Calculated properties

Formula & Space group & Case & Method & Remark & Result & measured \\
\hline
Ga$_4$PAs$_2$Sb & #38 & - & SevenNet-l3i5+D3(BJ) (machine-learned potential) & - & ΔE$_f$ -0.25 eV/atom & - \\
CoNi$_2$Cu$_2$ & #166 & biaxially strained by -1.5% in the (0001) plane & DFT (PBEsol) & - & mean atomic volume 10.5 A^3/atom & - \\
Sc2InGaN4 & P21/m & -0.8% biaxial strain in the (001) plane & PBE0 & - & computed lowest direct bandgap 3.289 eV & - \\
GeSnSe$_4$ & - & two-dimensional crystal, strained +2.4% along both in-plane axes & DFT-LDA & without LO-TO splitting & maximum zone-center phonon frequency (no LO-TO splitting) 276 cm⁻¹ & - \\
AlBN2 & P-4m2 & -2.4% biaxial strain in the (001) plane & GW (G0W0 from PBEsol) & - & computed band gap 4.61 eV & - \\
sphalerite (ZnS) & - & - & DFT (PBE) & - & computed lowest direct bandgap 2.005 eV & band gap 3.6 eV (sphalerite) \\
Al$_2$B$_2$N$_3$As & #160 & - & PBE+D3(BJ) & - & ΔE$_f$ -0.61 eV/atom & - \\
YLuTa2O8 & P2 & - & DFT (PBE) & - & average electron effective mass 1.83 m_e & - \\
D022 TaAl3 & I4/mmm & on the lattice of TaGa3 & DFT (PBEsol) & - & density of states within about 0.2 eV of the Fermi energy 0.158 states/eV per atom; mean carrier speed at the Fermi energy 3.648 10⁵ m/s; direction-averaged Drude plasma frequency 2.166 eV; Drude plasma frequency for light polarized in the basal plane 2.053 eV; unscreened plasma frequency along c 2.375 eV; directionally averaged resistivity–mean free path product 46.15 10⁻¹⁶ Ω m² & - \\
B2 CsI & - & - & PET-OMat-S (machine-learned potential) & - & mean atomic volume 51.1 A^3/atom & volume 47.62 Å³/atom (diffraction) \\
MoP & P63/mmc & started as NiAs type & PW91 & - & computed band gap 0.00 eV & MoP (P-6m2): band gap 0 eV (a metal, no gap) \\
GeSi$_3$C$_3$Sn & #6 & biaxially strained by -2.4% in the (010) plane & DFT-LDA & - & a 5.496 angstrom; b-axis lattice constant 3.359 angstrom; unit-cell parameter c 5.715 angstrom; mass per unit volume 4.905 g/cc; mean nearest-neighbour distance 1.944 angstrom; shortest bond length from Ge to its first coordination sphere 2.244 angstrom & - \\
GeSn$_2$C$_2$ & #160 & - & rev-vdW-DF2 & - & ΔE$_f$ 0.69 eV/atom & - \\
LaYCu$_2$Sb$_4$ & #99 & ε_[100] = +2.4%, uniaxial & r2SCAN meta-GGA & - & mean atomic volume 24.2 A^3/atom & - \\
Ni$_2$GaBi & #26 & ε_[001] = -1.2%, uniaxial & DFT-LDA & - & mean atomic volume 15.5 A^3/atom & - \\
TiTa$_2$NbN$_4$ & #10 & P = 3 GPa & PET-OMAD-S (machine-learned potential) & - & mean atomic volume 10.1 A^3/atom & - \\
thortveitite-type In$_2$Ge$_2$O$_7$ & - & - & PBE+D3 & - & computed band gap 1.67 eV & band gap 4.43 eV \\
CuScHfTiO$_6$ & #146 & - & SevenNet-l3i5 (machine-learned potential) & - & lowest optical phonon frequency at Γ (imaginary shown as negative) 74.94 cm⁻¹ & - \\
CdSnO2 & P4/nmm & at 0.5 GPa & PBE+D3(BJ) & - & mean atomic volume 16.0 A^3/atom & - \\
Pd$_5$SiSn & #160 & P = 12 GPa & DFT (PBE) & - & mean atomic volume 15.0 A^3/atom & - \\
PtCu & C2 & - & PET-OMat-S (machine-learned potential) & - & mean atomic volume 13.9 A^3/atom & - \\
fluorite CdF$_2$ & #225 & - & PW91 & - & average high-frequency dielectric constant 2.810; directionally averaged long-wavelength refractive index 1.676; optical birefringence (extraordinary minus ordinary) 0.000 & electronic permittivity 2.4 (fluorite), refractive index 1.562 (at 589 nm) \\
V$_3$NbS$_4$Se$_4$ & #187 & - & MACE-MPA-0 (machine-learned potential) & doubtful: it includes the strain energy of another functional's geometry & ΔE$_f$ -0.80 eV/atom & - \\
Na$_4$Mn$_5$O$_{12}$ & #147 & - & PBE+U & - & a 5.276 angstrom; unit-cell parameter c 9.415 angstrom & - \\